Calculated properties

cubic Ag1 In2 Na3 (Fd$\bar{3}$m) was studied in DFT (r2SCAN), where its volume per atom equals 27 Å³ per atom. Experiment gives it a volume of 26.87 Å³/atom (diffraction).
Within r2SCAN+U, Rb3Ag2FeF9 (P-3m1) is found to have a volume per atom of 16 Å³ per atom.
Within r2SCAN+rVV10, monoclinic Mn1 Se4 Sr1 Y1 (P2$_{1}$/m) is found to have a volume per atom of 25 Å³ per atom.
Within DFT (r2SCAN), Pd5CuIn2 (Pbam) is found to have a volume per atom of 16 Å³ per atom.
Within r2SCAN+rVV10, triclinic C$_{10}$H$_{10}$Cl$_{2}$N$_{2}$O (P$\bar{1}$) is found to have a volume per atom of 11 Å³ per atom.
Within r2SCAN+rVV10, monoclinic K$_{3}$CmBr$_{6}$ (P2$_{1}$/c) is found to have a volume per atom of 35 Å³ per atom.
cubic Ca1 Ni1 Si1 (P2$_{1}$3) was studied in DFT (r2SCAN), where its volume per atom equals 19 Å³ per atom.
triclinic C$_{20}$H$_{14}$I$_{2}$N$_{4}$O$_{2}$ (P$\bar{1}$) was studied in r2SCAN+rVV10, where its volume per atom equals 12 Å³ per atom. When C20H14I2N4O2 (P-1) is measured, the volume is 12.58 Å³/atom (293 K, diffraction).
tetragonal Br5 Cd1 Cs1 Rb2 (I4/mcm) was studied in r2SCAN+rVV10, where its volume per atom equals 36 Å³ per atom.
orthorhombic Br1 Co1 O2 Ra1 (Cmcm) was studied in r2SCAN+U, where its volume per atom equals 24 Å³ per atom.
rhombohedral Co1 Ir2 Pd1 (R$\bar{3}$m) was studied in DFT (r2SCAN), where its volume per atom equals 14 Å³ per atom.
Within r2SCAN+rVV10, monoclinic C$_{4}$H$_{14}$MgN$_{2}$O$_{10}$P$_{2}$ (P2$_{1}$) is found to have a volume per atom of 9 Å³ per atom. As measured, C4H14MgN2O10P2 (P21) has a volume of 8.85 Å³/atom (293 K, diffraction).
tetragonal Bi4 Ga1 In15 (P4/mmm) was studied in r2SCAN+rVV10, where its volume per atom equals 27 Å³ per atom.
Within DFT (r2SCAN), monoclinic Cu2 Ga1 Zn3 (C2/m) is found to have a volume per atom of 14 Å³ per atom.
monoclinic Au1 Pd8 Zn2 (C2/m) was studied in DFT (r2SCAN), where its volume per atom equals 15 Å³ per atom.
Within DFT (r2SCAN), cubic Ba2 Ir1 Sr6 (Fm$\bar{3}$m) is found to have a volume per atom of 52 Å³ per atom.
Within DFT (r2SCAN), tetragonal Au1 Mg2 Ni1 (P4/mmm) is found to have a volume per atom of 16 Å³ per atom.
Within r2SCAN+rVV10, Tl3Bi3ZrTe8 (R-3m) is found to have a volume per atom of 36 Å³ per atom.
monoclinic Cu1 O4 P1 (C2/c) was studied in DFT (r2SCAN), where its volume per atom equals 12 Å³ per atom.
Within r2SCAN+rVV10, monoclinic Mo1 Nb2 S4 Se2 (Cm) is found to have a volume per atom of 20 Å³ per atom.
Within DFT (r2SCAN), orthorhombic As1 Co1 Ni14 (Amm2) is found to have a volume per atom of 11 Å³ per atom.
Within DFT (r2SCAN), orthorhombic Ag1 Cu6 Ga6 (Immm) is found to have a volume per atom of 14 Å³ per atom.
Within DFT (r2SCAN), tetragonal Ag5 Al1 Zn4 (P4/mmm) is found to have a volume per atom of 16 Å³ per atom.
tetragonal Fe2 Mg1 Pt9 (P4/mmm) was studied in DFT (r2SCAN), where its volume per atom equals 15 Å³ per atom.